Compound  Symmetry  System  Functional  Volume [Å³ per atom]  observed
Y2Ni2CGe2  C2/m  -  DFT (r2SCAN)  16.2  -
CrV3C2N2  P-6m2  -  PET-OMat-S (machine-learned potential)  8.8  -
TaIrCo4  F-43m  -  MACE-MPA-0 (machine-learned potential)  12.5  -
Si  I4/mmm  -  PET-MAD-S 1.6 (machine-learned potential)  14.0  Si (Fd-3m): volume 20.02 Å³/atom (300 K, diffraction)
Ca2AsH  P4/nmm  -  DFT (r2SCAN)  20.0  -
Li3AgI4  Amm2  -  hybrid DFT (HSE06)  33.7  -
SiO2  P1  -  DFT (r2SCAN)  17.1  volume 14.74 Å³/atom (diffraction)
In4SiO8  C2/m  -  PET-OMAD-S (machine-learned potential)  13.0  -
IrSn4  Ccce  +2% uniaxial strain along [001]  DFT (r2SCAN)  23.5  unstrained IrSn4 (I41/acd): volume 22.66 Å³/atom (diffraction)
L10 FeNi  -  -  DFT (r2SCAN)  11.1  volume 11.49 Å³/atom (diffraction)
MnFe4Co2Ni  I4/mmm  -  rVV10  11.7  -
ordered Ta0.25Nb0.75N  C2/c  -  PET-OMat-S (machine-learned potential)  10.9  -